compound, space group, system, expt., theory, result
bcc elemental barium, -, -, -, DFT-r2SCAN, electronic density of states near the Fermi level (within about 0.2 eV) 1.148 states/eV per atom; mean carrier speed at the Fermi energy 4.475 10⁵ m/s
fcc copper, -, -, -, DFT-PBE, electronic density of states near the Fermi level (within about 0.2 eV) 0.309 states/eV per atom; mean carrier speed at the Fermi energy 10.78 10⁵ m/s
L12 Al3Li, -, fixed ScAl3 cell, -, DFT-PBE, electronic density of states near the Fermi level (within about 0.2 eV) 0.339 states/eV per atom; mean carrier speed at the Fermi energy 11.50 10⁵ m/s
V2AlC MAX phase, P63/mmc, -, -, DFT-PBEsol, electronic density of states near the Fermi level (within about 0.2 eV) 0.548 states/eV per atom
molybdenum, Im-3m, -, -, DFT-PBE, electronic density of states near the Fermi level (within about 0.2 eV) 0.623 states/eV per atom; mean carrier speed at the Fermi energy 8.030 10⁵ m/s
LaRhSi3, I4mm, fixed LaRhGe3 cell, -, DFT-r2SCAN, electronic density of states near the Fermi level (within about 0.2 eV) 0.349 states/eV per atom; direction-averaged ωp 3.962 eV; Drude ħω_p (ab-plane component) 3.992 eV; c-axis unscreened plasma energy 3.903 eV; (ρλ)_avg over directions 18.91 10⁻¹⁶ Ω m²; (ρλ)_ab 19.15 10⁻¹⁶ Ω m²
Ni2GeSi, Pmm2, -, -, DFT-r2SCAN, electronic density of states near the Fermi level (within about 0.2 eV) 0.278 states/eV per atom; mean carrier speed at the Fermi energy 6.120 10⁵ m/s; direction-averaged ωp 5.343 eV; (ρλ)_avg over directions 12.97 10⁻¹⁶ Ω m²
hexagonal magnesium diboride, -, "uniaxial ε_[11-20] = -1.5%, ε⊥ = 0", "MgB2 (P6/mmm): plasma energy 6.3 eV (roughly, along c, from the spectral weight below 1.7 eV, at room temperature, by ellipsometry and reflectivity, on a single crystal)", DFT-PBEsol, electronic density of states near the Fermi level (within about 0.2 eV) 0.228 states/eV per atom; mean carrier speed at the Fermi energy 8.563 10⁵ m/s; direction-averaged ωp 7.170 eV; (ρλ)_avg over directions 8.843 10⁻¹⁶ Ω m²; energy relative to the unstrained structure 2.809 meV atom⁻¹; σ_uniaxial (tensile > 0) -6.609 GPa
CaNi2Si2, I4/mmm, on the lattice of LaNi2Si2, -, DFT-PBE, electronic density of states near the Fermi level (within about 0.2 eV) 0.614 states/eV per atom
body-centered cubic elemental lithium, -, -0.8% isotropic strain within the (001) plane, "unstrained Li (Im-3m): plasma energy 6.4 eV (by fitting optical data), plasma energy 6.4 eV (Drude fit to optical data)", DFT-PBEsol, electronic density of states near the Fermi level (within about 0.2 eV) 0.481 states/eV per atom; mean carrier speed at the Fermi energy 8.367 10⁵ m/s; direction-averaged ωp 6.713 eV; Drude ħω_p (ab-plane component) 6.721 eV; c-axis unscreened plasma energy 6.698 eV; (ρλ)_avg over directions 9.432 10⁻¹⁶ Ω m²
B1 tantalum(IV) carbide, -, +0.5% isotropic strain within the (001) plane, unstrained TaC (Fm-3m): plasma energy 7.9 eV (fit to optical phase data), DFT-PBEsol, electronic density of states near the Fermi level (within about 0.2 eV) 0.316 states/eV per atom; mean carrier speed at the Fermi energy 9.531 10⁵ m/s; direction-averaged ωp 8.258 eV; Drude ħω_p (ab-plane component) 8.266 eV; c-axis unscreened plasma energy 8.242 eV; (ρλ)_avg over directions 6.954 10⁻¹⁶ Ω m²
hcp zinc metal, -, +3% isotropic strain within the (11-20) plane, unstrained Zn (P63/mmc): plasma energy 10 eV, PW91, electronic density of states near the Fermi level (within about 0.2 eV) 0.217 states/eV per atom; mean carrier speed at the Fermi energy 13.54 10⁵ m/s; direction-averaged ωp 9.060 eV; (ρλ)_avg over directions 9.175 10⁻¹⁶ Ω m²